Calculated properties

r2SCAN run on MgPtH4 (Immm, #71) finished: DOS within ~0.2 eV of EF = 0.009 states/eV per atom
r2SCAN run on B-type Y2O3 finished: V/N = 14 Å3/atom; vs measured: Y2O3 (Ia-3): volume = 14.87 Å³/atom (diffraction)
HSE06 run on AuInAg2 (P4/mmm) (remark: doubtful) finished: Fermi-surface average of vF = 11.60 10⁵ m/s
rev-vdW-DF2 run on TiNbAl (P63/mmc, #194) (remark: without LO-TO splitting) finished: highest Γ-point phonon frequency = 349 cm⁻¹
HSE03 run on MgCd2Zn4O7 (R3m, #160) finished: calculated energy gap = 1.5 eV
PET-OMat-S (machine-learned potential) run on Sn5Ge4Si (Imm2, #44), at 4 gigapascals finished: lowest Γ-point phonon frequency excluding acoustic modes (imaginary reported as negative) = 26.55 cm⁻¹
r2SCAN run on chalcopyrite ZnSiAs2 (I-42d), at 1 GPa finished: V/N = 21 Å3/atom
HSEsol run on Y2ScZn (P4mm) finished: V/N = 26 Å3/atom
vdW-DF3-opt1 run on PdAu2 (C2/m, #12) finished: DOS within ~0.2 eV of EF = 0.367 states/eV per atom
SCAN+rVV10 run on SrPb2Se3 (P-3m1, #164) finished: hole conductivity effective mass (directional harmonic mean) = 0.259 m₀
LDA run on WPdNi2 (I-4m2) finished: DOS within ~0.2 eV of EF = 0.633 states/eV per atom, Fermi-surface average of vF = 3.423 10⁵ m/s
mBEEF run on HfTiAu2 (P4mm, #99), at 10 gigapascals finished: V/N = 17 Å3/atom
r2SCAN run on hexagonal InGaO3 (P63/mmc, #194), shear strain of +2.25% between the [0001] and [11-20] directions finished: static dielectric constant ε0 = 12
r2SCAN+rVV10 run on Pd5Mn (Cmmm, #65) finished: DOS within ~0.2 eV of EF = 0.733 states/eV per atom, spin polarisation in the vicinity of the Fermi level = -24.73 %, maximum local spin moment = 4.244 μB
PET-OMat-S (machine-learned potential) run on Cd3Hg3Se5Te (P3m1), -0.5% biaxial strain in the (10-10) plane finished: lowest Γ-point phonon frequency excluding acoustic modes (imaginary reported as negative) = 15.26 cm⁻¹
r2SCAN run on K2Li2SeTe (P4mm), +2.4% uniaxial strain along [110] finished: calculated Eg^dir = 2.976 eV
HSE06 run on GaAlB2As2P2 (Pm, #6) finished: calculated energy gap = 0.9 eV
PET-OMAD-S (machine-learned potential) run on CuSi2P3 (Imm2) finished: VRH shear modulus G = 50.16 GPa, polycrystalline Young's modulus (Hill) = 129.2 GPa, VRH Poisson's ratio = 0.288, polycrystalline longitudinal sound velocity = 7.115 km s⁻¹, polycrystalline shear wave velocity = 3.882 km s⁻¹, Debye temperature (elastic) = 494.8 K
PBEsol run on RbKPdBr4 (Pmmm, #47), shear strain of +3.38% between the [001] and [100] directions (remark: doubtful) finished: relative permittivity εr (electronic contribution, averaged over directions) = 3.124, mean long-wavelength refractive index = 1.768
r2SCAN+rVV10 run on FeC2N2S2 (P-1, #2) (remark: doubtful) finished: bulk modulus = 26 GPa
MACE-MPA-0 (machine-learned potential) run on MoIr2Cu (I4/mmm) finished: VRH shear modulus G = 124.6 GPa, polycrystalline Young's modulus (Hill) = 325.7 GPa, elastic tensor component C11 = 396.3 GPa, elastic tensor component C12 = 228.5 GPa, elastic tensor component C13 = 225.4 GPa, elastic tensor component C33 = 376.8 GPa
MACE-MPA-0 (machine-learned potential) run on HfAu2Zn (P4/mmm, #123) finished: elastic tensor component C44 = 58.72 GPa, VRH Poisson's ratio = 0.362
PBEsol run on Ba2LaNbO6 (I4/m), +1.6% uniaxial strain along [100], other dimensions held (remark: without LO-TO splitting) finished: highest Γ-point phonon frequency = 748 cm⁻¹
PET-MAD-S 1.6 (machine-learned potential) run on CaMgPd2Zn (I-4m2) finished: lowest Γ-point phonon frequency excluding acoustic modes (imaginary reported as negative) = 101.6 cm⁻¹
HSE06+D3(BJ) run on TlGaSSe (P63mc, #186) finished: calculated Eg^dir = 0.847 eV, VRH shear modulus G = 20.69 GPa, polycrystalline Young's modulus (Hill) = 52.10 GPa, elastic tensor component C11 = 85.84 GPa, elastic tensor component C12 = 26.96 GPa, elastic tensor component C13 = 15.81 GPa
PBEsol run on LuWN3 (Pm, #6) finished: CBM effective mass = 0.27 m₀
HSE06 run on ZrNi6Al (P4/mmm, #123), biaxial ε∥ = -1.5%, (110) plane finished: DOS within ~0.2 eV of EF = 0.431 states/eV per atom, total energy per atom referenced to zero strain = 5.642 meV/atom, half-trace of the in-plane stress tensor (compression negative) = -5.157 GPa
HSEsol run on KAgF2 (R-3m, #166) finished: calculated energy gap = 4.1 eV
TASK run on InAl3P3Sb (P3m1) finished: hole conductivity effective mass (directional harmonic mean) = 0.307 m₀
r2SCAN run on Sr3Ca3CoCu2Al3 (Cm, #8), at 1 gigapascals finished: DOS within ~0.4 eV of EF = 0.836 states/eV per atom
PET-OMAD-S+D3(BJ) (machine-learned potential) run on rock-salt BaTe (Fm-3m), at 1 GPa finished: isotropic average of the lattice thermal conductivity tensor at 300 K = 10.81 W m⁻¹ K⁻¹, Tr(κL)/3 at 300 K with zero isotopic mass variance = 11.04 W m⁻¹ K⁻¹
BEEF-vdW run on Ta3Rh5 (Cmmm, #65), biaxial ε∥ = -0.8%, (001) plane finished: V/N = 16 Å3/atom